First-principles data

SnSi4Ge5 (I-4) was studied in GFN1-xTB (tight binding), where its mean atomic volume equals 23.8 Å³ per atom.
hexagonal Mg14ZnSb (No. 187) was studied in optB88-vdW, where its mean atomic volume equals 22.1 Å³ per atom.
T-phase BFO (P = 3 GPa) was studied in DFT-LDA, where its mean atomic volume equals 12.2 Å³ per atom. Experimentally, BiFeO3 (R3c) at ambient pressure has a volume of 12.46 Å³/atom (298 K, diffraction).
hexagonal Pt6GeSi2 (No. 189) ((0001)-plane biaxial strain: -1%) was studied in PET-OMat-S (machine-learned potential), where its mean atomic volume equals 15.2 Å³ per atom.
Within MS2, tetragonal ordered Sn0.75Si0.25 (No. 115) (+0.8% [110] uniaxial strain) is found to have a mean atomic volume of 30.9 Å³ per atom.
rhombohedral lithium indate (LiInO2) (No. 166) was studied in MACE-MPA-0 (machine-learned potential), where its mean atomic volume equals 11.3 Å³ per atom.
Within MACE-MPA-0+D3(BJ) (machine-learned potential), KNa2AgO2 (I4mm) is found to have a mean atomic volume of 18.2 Å³ per atom.
tetragonal AuIn (No. 123) was studied in PET-OMat-S (machine-learned potential), where its mean atomic volume equals 21.4 Å³ per atom.